Simulation summary

- Cs2KAs [P6_3/mmc]: r2SCAN+rVV10 density ρ 3.68 g/cm^3, E_coh per atom 1.86 eV per atom
- Na2S3O10 [C2]: DFT-r2SCAN volume 17.1 Å3/atom
- Lu2CI2 [R-3m]: DFT-HSE06 theoretical bandgap 1.08 eV
- RbGaBr3 [Fm-3m]: rev-vdW-DF2 formation energy -1.16 eV per atom
- LaNiBi2 [P4/nmm]: DFT-r2SCAN volume 26.3 Å3/atom
- plumbous oxide [Cmcm]: DFT-PBE density ρ 8.57 g/cm^3, signed distance to the hull of all other phases (positive above) 54 meV per atom, E_coh per atom 4.08 eV per atom; vs measured: PbO (phase not stated): density = 9.3 g/cm³, cohesive energy = 661.5 kJ/mol (298 K)
- SrCdOsO5 [C2/c], transition: Néel: r2SCAN fit to orders, Monte Carlo Néel temperature T_N from a fit to the energies of magnetic orderings 75 K
- In2IBr [Amm2]: r2SCAN+rVV10 volume 33.7 Å3/atom
- Th2O2NH [P-4m2]: DFT-r2SCAN volume 14.8 Å3/atom
- Ga2CrS4 [C2/m]: r2SCAN+rVV10 density ρ 3.77 g/cm^3, signed distance to the hull of all other phases (positive above) 61 meV per atom, E_coh per atom 4.00 eV per atom; vs measured: Ga2CrS4 (spinel, Fd-3m): density = 4.31 g/cm³ (X-ray density)
- Sr3LaCo2O8 [Amm2]: r2SCAN+U net magnetic moment μ 0.00 μB per atom; vs measured: La0.5Sr1.5CoO4 (alloy, K2NiF4 type, I4/mmm): saturation moment per atom = 0.071 μB (0 K)
- iron(III) tellurate [P2_1]: r2SCAN+rVV10 density ρ 5.84 g/cm^3, E_coh per atom 4.72 eV per atom
- CuMn2O4 [C2/m]: DFT-r2SCAN volume 10.2 Å3/atom; vs measured: CuMn2O4 (Fd-3m): volume = 10.25 Å³/atom (diffraction)
- BaPbFe4O8 [P312]: r2SCAN+U density ρ 5.21 g/cm^3
- NaMgAs [P4/nmm]: r2SCAN+rVV10 bulk elastic modulus 38 GPa
- RbP2N3S [C2/m]: r2SCAN+rVV10 formation energy -0.80 eV per atom